Computed values

PBEsol0 run on BaH12Sn2Sr (space group R-3m, no. 166) finished: computed Eg = 2.45 eV
DFT-HSE06 run on ilmenite-type CaO3Sn, +0.75% shear strain between [0001] and [1-100] finished: computed Eg = 4.82 eV [observed: unstrained CaO3Sn (R-3): band gap = 4.4 eV (powder, optical absorption)]
DFT-HSE06 run on S3Sc2 (space group Fddd, no. 70), at 1 GPa finished: computed Eg = 1.94 eV [observed: S3Sc2 (Fddd) at ambient pressure: band gap = 2.78 eV]
DFT-HSE06 run on Cu3NS4 (space group I-42m, no. 121), on the lattice of Cu3BS4 (remark: doubtful) finished: computed Eg = 0.92 eV
DFT-r2SCAN run on Au2InSn (space group Pmmn, no. 59), started as P21/m finished: computed Eg = 0.00 eV
HISS run on YNiCu (space group Pmma) finished: computed Eg = 0.00 eV
DFT-PBEsol run on Ag4AlGaY6 (space group C2/m, no. 12), +0.8% biaxial strain in the (010) plane finished: computed Eg = 0.00 eV
TASK run on CaO3Pd (space group P6_3mc, no. 186) finished: computed Eg = 2.10 eV
r²SCANh run on MnSe4TeZn4 (space group I-4, no. 82), on the lattice of Cd4MnSe4Te finished: computed Eg = 1.52 eV
HSEsol run on Cu2S4SiSr (space group I-42m, no. 121) finished: computed Eg = 2.46 eV [observed: Cu2S4SiSr (trigonal): band gap = 3.04 eV]
DFT-HSE06 run on AgFe2SbTe4 (space group Aem2, no. 39), +2.4% biaxial strain in the (001) plane, other dimensions held (remark: doubtful) finished: computed Eg = 0.36 eV
rVV10 run on NbPt2S8Sn (space group C2/m, no. 12) finished: computed Eg = 0.00 eV